Compound; Space group; Functional; Volume by a learned potential, on a structure that it relaxed and DFT didn't [Å³ per atom]; Formation energy by a learned potential, on a structure that it relaxed and DFT didn't [eV per atom]; Energy above rivals by a learned potential, on a structure that it relaxed and DFT didn't [meV per atom]; observed
ZrICl; Pnma; a learned potential, on a structure that the potential relaxed and DFT didn't; 26.69; -1.409; 78; -
CuInF6; P42nm; a learned potential, on a structure that the potential relaxed and DFT didn't; 12.84; -2.029; 29; -
AlBeCo; No. 107; a learned potential, on a structure that the potential relaxed and DFT didn't; 10.51; -0.346; 120; -
P3Ti2; No. 11; a learned potential, on a structure that the potential relaxed and DFT didn't; 14.61; -0.846; 150; -
CeV2O7; I4/mmm; a learned potential, on a structure that the potential relaxed and DFT didn't; 11.27; -2.699; 76; -
La2O5Ti; No. 11; a learned potential, on a structure that the potential relaxed and DFT didn't; 15.24; -3.664; 36; La2O5Ti (Pnma): volume 15.32 Å³/atom (diffraction)
FeSbO3; Pcca; a learned potential, on a structure that the potential relaxed and DFT didn't; 13.55; -1.557; 63; -
GeLaPd3; No. 221; a learned potential, on a structure that the potential relaxed and DFT didn't; 20.52; -0.566; 308; -
Li3Mn4O8; Cm; a learned potential, on a structure that the potential relaxed and DFT didn't; 10.29; -2.101; 60; -
BiRhTb; No. 186; a learned potential, on a structure that the potential relaxed and DFT didn't; 22.24; -0.771; 56; -
trisodium orthoborate (Na3BO3); No. 63; a learned potential, on a structure that the potential relaxed and DFT didn't; 11.57; -2.180; 51; Na3BO3 (P21/c): volume 12.18 Å³/atom (diffraction)
FeSc2Si2; No. 65; a learned potential, on a structure that the potential relaxed and DFT didn't; 16.67; -0.460; 274; -
O8PdSb2Tl; No. 2; a learned potential, on a structure that the potential relaxed and DFT didn't; 11.89; -1.195; 9; -
Al3Tm3Zr; No. 187; a learned potential, on a structure that the potential relaxed and DFT didn't; 21.88; -0.290; 116; -
LiCoGe; Pnma; a learned potential, on a structure that the potential relaxed and DFT didn't; 13.93; -0.233; 56; -
Cu3O4; No. 58; a learned potential, on a structure that the potential relaxed and DFT didn't; 11.17; -0.535; 128; -
Be5CP2; No. 156; a learned potential, on a structure that the potential relaxed and DFT didn't; 10.52; -0.169; 183; -
Co8Ni15Zr6; No. 225; a learned potential, on a structure that the potential relaxed and DFT didn't; 12.78; -0.283; 77; -
Sc2Rh3Ge5; C2/c; a learned potential, on a structure that the potential relaxed and DFT didn't; 16.59; -0.680; 91; -
Co2CsNbO6; No. 149; a learned potential, on a structure that the potential relaxed and DFT didn't; 15.21; -1.947; 80; -
LuBiO3; Pmc21; a learned potential, on a structure that the potential relaxed and DFT didn't; 14.86; -2.462; 132; -
AlCs3O3; No. 14; a learned potential, on a structure that the potential relaxed and DFT didn't; 22.89; -2.164; 30; -
Mg3Ru5Sb3; No. 156; a learned potential, on a structure that the potential relaxed and DFT didn't; 16.40; -0.219; 81; -
Be2N3P; No. 44; a learned potential, on a structure that the potential relaxed and DFT didn't; 7.69; -1.134; 18; -
Na2Nb4O11; C2/m; a learned potential, on a structure that the potential relaxed and DFT didn't; 11.63; -2.730; 61; Na2Nb4O11 (C2/c): volume 12.01 Å³/atom (diffraction)
Mn5CuSb3; P63/mcm; a learned potential, on a structure that the potential relaxed and DFT didn't; 16.93; 0.035; 141; -
Fe2O3; C2/m; a learned potential, on a structure that the potential relaxed and DFT didn't; 10.88; -1.708; 45; "Fe2O3 (R-3c): volume 10.06 Å³/atom (diffraction); Fe2O3 (hematite, R-3c): formation enthalpy -196.5 kcal/mol (298 K)"
CsFeO3; No. 57; a learned potential, on a structure that the potential relaxed and DFT didn't; 18.41; -1.352; 151; -
La2BeO4; P21/m; a learned potential, on a structure that the potential relaxed and DFT didn't; 12.95; -3.498; 80; -
C2TaV2; No. 160; a learned potential, on a structure that the potential relaxed and DFT didn't; 10.97; -0.545; 68; -
Co2NiPd; P4/nmm; a learned potential, on a structure that the potential relaxed and DFT didn't; 11.89; 0.008; 41; -
magnesium fluorozirconate (MgZrF6); No. 225; a learned potential, on a structure that the potential relaxed and DFT didn't; 15.64; -3.949; -3; -